DFT results

Ti4RuRh in P4/mmm by OFR2 -> DOS near EF (about ±0.2 eV) 0.744 states/eV per atom
MgSe4Sn2Sr in P2/m by r2SCAN -> a-axis length 7.342 angstrom, b-axis length 4.229 angstrom, lattice constant c 7.363 angstrom, ρ 5.118 g cm⁻³, nearest-neighbor distance averaged over all atoms 2.936 angstrom
K3GaH2F4 in C2/m by r2SCAN+rVV10 -> formation energy per atom -2.2 eV per atom
Cl6GaRu in R-3, (0001) biaxial strain, ε = -3% by HSE06 -> calculated band gap 1.6 eV
Ca6Eu in R-3, (0001) biaxial strain, ε = -1.2% by PBEsol -> near-EF spin polarization 8.39 %, maximum local spin moment 7.104 Bohr magnetons, total energy per atom referenced to zero strain 1.455 meV/atom, ⟨σ∥⟩ (tension positive) -0.558 GPa
Co8Nb2TaW in P3m1 by MACE-MPA-0 (machine-learned potential) -> softest optical mode frequency at q = 0 (negative if unstable) 72.02 cm⁻¹
InSc2Te in R3m by PBEsol -> formation energy per atom -0.7 eV per atom
Pt5Cu3 in Cmmm by PBEsol -> volume 14 A^3/atom
PtS4Zr in P2/m, under uniaxial strain of -0.5% in the [001] direction by rSCAN -> hole effective mass (harmonic mean over directions) 0.630 m_0
AsNb in I41md by WC -> volume 17 A^3/atom [experiment: volume 17.39 Å³/atom (diffraction)]
Cu2Ni7 in P-31m, under an applied pressure of 4 GPa by HSE06 (remark: doubtful: the cells may be in different spin or electronic states, so their differences needn't come from the stated change) -> net magnetic moment μ 0.6 μB/atom
AsSiTe2Ti2 in P-4m2 by rVV10 (remark: without LO-TO splitting) -> ω_max(Γ) 330 cm⁻¹
ordered Sn0.5Ge0.5C2 in P-3m1 by LAK -> DOS near EF (about ±0.4 eV) 0.131 states/eV per atom
CaSb2O4 in I4/mmm, on the lattice of CaIn2O4 by PBEsol (remark: doubtful: two programs disagree under PBEsol) -> hole effective mass (harmonic mean over directions) 1.274 m_0
ordered Nb3Mo0.25W0.75 in I4/mmm, (001) plane strained biaxially by +1%, remaining dimensions unchanged by r2SCAN -> DOS near EF (about ±0.4 eV) 1.106 states/eV per atom, total energy per atom referenced to zero strain 4.422 meV/atom, ⟨σ∥⟩ (tension positive) 4.344 GPa
H2O4U in Cmce by HSE06 (remark: doubtful) -> electron effective mass 3.78 m_0